First-principles data

| compound | space group | system | functional | calculated smallest direct gap [eV] | energy relative to the unstrained cell [meV/atom] | mean in-plane stress, positive in tension [GPa] | lab value |
|---|---|---|---|---|---|---|---|
| orthorhombic Cu2SiS3 | Imm2 | -1.5% equibiaxial strain in (010) | HSE06 | 1.353 | 3.858 | -2.353 | unstrained Cu2SiS3 (Cc): band gap = 2.56 eV (powder) |